Simulation summary

Crystal	Space group	System	Functional	Remark	Magnetic moment [μ_B/atom]	measured
V₄MnIr₅	P4/mmm	-	TPSS	-	0.29	-
gamma-MnS	P63mc	-	DFT-PBEsol	not the ground state	2.44	-
2H-cesium nickel fluoride	-	magnetic moments reversed on every other (0001) plane	DFT (r2SCAN)	-	0.00	CsNiF3 (phase not stated): saturation moment per atom 0.12 μB (4.2 K, not the form ordering near 2.7 K)
UAuSb₂	P4/nmm	+3% isotropic strain within the (001) plane	rVV10	-	0.00	unstrained UAuSb2 (P4/nmm): saturation moment per atom 0.2 μB (1.9 K, spontaneous magnetization)
MnGa	I4̄m2	-	DFT-PBEsol	not the ground state	0.00	-
MgV₂O₄	I4₁/amd	under 2.5 GPa pressure	BLYP	-	0.00	-
LiMnAs	P4/nmm	-0.5% isotropic strain within the (100) plane	DFT (LDA)	-	0.00	-
Ti₂ZrMoSe₈	C2/m	-1.5% isotropic strain within the (100) plane	r2SCAN+rVV10	-	0.18	-
Pt2Co3Ni2Al7	P2/m	+4.5% shear strain between [010] and [100]	PBEsol+SOC	-	0.11	-
ScFeO₃	R3̄c	-	SCAN+rVV10	-	1.00	-
CoAu₂AgIn₂	R3m	-	BLYP	-	0.29	-
GaVSe4	P-1	-	hybrid DFT (HSE06)	-	0.10	-
Mg₂MnIBr₅	Cm	magnetic moments reversed on every other (001) plane	PBEsol+SOC	-	0.00	-
ZrCoNi6	P4/mmm	-	vdW-DF-C09	-	0.42	-
CrPt₃	I4/mmm	parallel magnetic moments	AM05	-	0.48	Cr0.25Pt0.75 (Pm-3m): saturation moment per atom 0.63 μB (spontaneous magnetization)
Ba₃Fe₂GeO₉	P3̄m1	in the unit cell of Ba₃Fe₂SnO₉	DFT (r2SCAN)	-	0.55	-
HNiOCl	Cm	moments aligned ↑↑↓	hybrid DFT (HSE06)	-	0.17	-
LaCrC2	Amm2	-	DFT-PBEsol	-	0.31	-
CsRuO₃	P2₁/c	-	DFT (r2SCAN)	not the ground state; doubtful	0.20	-
Co2Pt2Ni3	C2/m	+2.4% uniaxial strain along [010], other dimensions held	DFT (r2SCAN)	-	1.01	-
Gd₂Co₂B₃C	P1	under 1.5 GPa pressure	DFT (r2SCAN)	-	1.84	-
ZrVI₆	P3̄1m	-	HSE06+D3(BJ)	-	0.38	-
CrMn2I6	C2/m	-	vdW-DF	-	1.56	-
Y₄FeRuCo₂	Pm	-	DFT (r2SCAN)	-	0.37	-
CoPtAgAl₃	I4/mmm	-	PBEsol+SOC	-	0.13	-
AuCu3-type UPb₃	Pm3̄m	-	DFT (LDA)	-	0.00	-
VSeS	R3̄m	in the unit cell of TaSeS	rMS-RPBEl	-	0.35	-
CsCoO₂	Fd3̄m	-	DFT (r2SCAN)	-	1.00	-
CsAgRuCl6	P312	-	HLE17	-	0.22	-
CrAlF₆	Fm3̄m	-	LDA+U	-	0.38	-
MnAl2Ge	Cmcm	+3% biaxial strain in the (010) plane, other dimensions held	SCAN+rVV10	-	0.21	-
AgHoO2	R-3m	-	DFT-PBEsol	not the ground state	1.00	-